Calculated properties

compound; symmetry; system; measured; method; remark; result
As2In7P5; R3m; -; -; r2SCAN+SOC; doubtful: it includes the strain energy of another functional's geometry; energy of formation -0.38 eV/atom
HfNbTe6Zr; P3m1; (0001) in-plane biaxial strain of +1.6%; -; r2SCAN+rVV10; -; strain normal to the (0001) plane -0.983 %
LaSc2Ni; P4/mmm; -; -; r2SCAN+rVV10; -; volume 22.5 Å³/atom
MgPt2ScY; I-4m2; -; -; HISS; -; calculated band gap 0.00 eV
AlHfNbO6; P-31c; -; -; HSE06+BSE; -; "binding energy of the lowest direct exciton 0.801 eV; refractive index at 589 nm with excitons 2.304"
In2Al2AsP3; P-4m2; -; -; DFT-PBEsol; -; "elastic constant C33 104.3 GPa; elastic constant C44 48.32 GPa; Poisson's ratio (Hill average) 0.283; Vickers hardness (empirical estimate) 5.578 GPa; longitudinal speed of sound in a polycrystal 5.527 km/s; transverse speed of sound in a polycrystal 3.040 km/s"
B7N4P3; I-4m2; under 1.5 GPa pressure; -; DFT-r2SCAN; -; volume 8.1 Å³/atom
double perovskite Sr2AlTaO6; Fm-3m; -; -; DFT-PBEsol; -; volume 11.8 Å³/atom
Cl4CsInK2; P2/m; fixed RbK2InCl4 cell; -; DFT-HSE06; -; lowest optical phonon at the zone centre (negative if imaginary) 19.60 cm⁻¹
PdSnZr; P6_3mc; -; PdSnZr (F-43m): volume = 21.05 Å³/atom (diffraction); MS-PBEl; -; volume 20.0 Å³/atom
CdLi2Se3SiTe; Cm; -; -; SevenNet-l3i5 (machine-learned potential); -; elastic Debye temperature 191.2 K
O8SiSn6; F-43m; -; -; DFT (LDA); -; mean electron mass 0.45 m_e
AsPd5Sc; P4/mmm; -; -; DFT-HSE06; -; lowest optical phonon at the zone centre (negative if imaginary) 96.64 cm⁻¹
In3Ir2Mg3Rh; P-62m; -; -; DFT-r2SCAN; -; "density 9.565 g/cm³; mean distance to the nearest neighbour 2.733 Å; lattice constant a 7.595 Å; lattice constant c 3.144 Å; mean distance from the Rh site to its 11 nearest neighbours 2.791 Å"
AgCuIn3La; P-6m2; -; -; DFT-PBEsol; -; "resistivity times mean free path, ρλ (in the basal plane) 16.64 10⁻¹⁶ Ω m²; resistivity times mean free path, ρλ (along c) 19.75 10⁻¹⁶ Ω m²; Poisson's ratio (Hill average) 0.298; longitudinal speed of sound in a polycrystal 3.900 km/s; transverse speed of sound in a polycrystal 2.092 km/s; elastic Debye temperature 248.3 K"
CaGe2Sn2; C2/m; -; -; DFT-HSE06; -; calculated band gap 0.00 eV
rock-salt InAs; Fm-3m; -4.5% uniaxial strain along [110], other dimensions held; -; HISS; -; "density of states within about 0.2 eV of the Fermi level 0.412 states/eV per atom; mean Fermi velocity 9.078 10⁵ m/s; uniaxial stress, positive in tension -6.637 GPa"
CGe3Si2; P3m1; (10-10) in-plane biaxial strain of -0.5%; -; DFT (LDA); -; "density of states within about 0.2 eV of the Fermi level 0.094 states/eV per atom; energy relative to the unstrained cell 0.642 meV/atom; mean in-plane stress, positive in tension -1.053 GPa"
AsC2Lu4Sn; P-6m2; -; -; BEEF-vdW; -; energy of formation -0.69 eV/atom
MoNi2Ru; P4/mmm; -; -; DFT-r2SCAN; -; energy of formation 0.14 eV/atom
SrMgAl3; I-4m2; -; -; PET-MAD-S 1.6 (machine-learned potential); without LO-TO splitting; top optical phonon 338 cm-1
HgSn4SeTe4; I4mm; on the lattice of PbSn4SeTe4; -; PET-OMAD-S (machine-learned potential); without LO-TO splitting; top optical phonon 118 cm-1
Al3Ga2Sb5; I-4m2; -; -; PET-OMat-S+D3(BJ) (machine-learned potential); -; energy of formation -0.07 eV/atom
tetragonal O3PbTi; -; (100) in-plane biaxial strain of +2%; -; DFT-HSE06; -; calculated smallest direct gap 3.850 eV
AgGaZn2; R3m; -; -; DFT (LDA); -; volume 15.1 Å³/atom
CuLiSc2Se4; I-42m; -; -; DFT-HSE06; -; calculated band gap 2.65 eV
BaTiAs2; P63/mmc; +1.2% biaxial strain in the (0001) plane; -; SevenNet-0 (machine-learned potential); -; "energy relative to the unstrained cell 1.558 meV/atom; mean in-plane stress, positive in tension 0.805 GPa"
AlGa5N2P4; P3m1; (11-20) in-plane biaxial strain of -1.6%; -; DFT-r2SCAN; without LO-TO splitting; top optical phonon 657 cm-1
Al9MoRhW; P312; -; -; DFT-PBEsol; -; phonon-limited resistivity at 300 K 45.9 μΩ cm
NbW3TiC5; P3m1; -; -; DFT-PBEsol; -; "density of states within about 0.2 eV of the Fermi level 0.475 states/eV per atom; spin polarisation near the Fermi level 15.34 %; shear modulus (Hill average) 139.6 GPa; Young's modulus (Hill average) 368.3 GPa; elastic constant C11 588.9 GPa; elastic constant C12 213.7 GPa"
Ir3Te8; R-3; -; -; DFT-r2SCAN; doubtful: two programs disagree under PBEsol; energy of formation -0.30 eV/atom
Na2MgHgF6; R3; -; -; GW (G₀W₀@PBE); -; calculated band gap 6.04 eV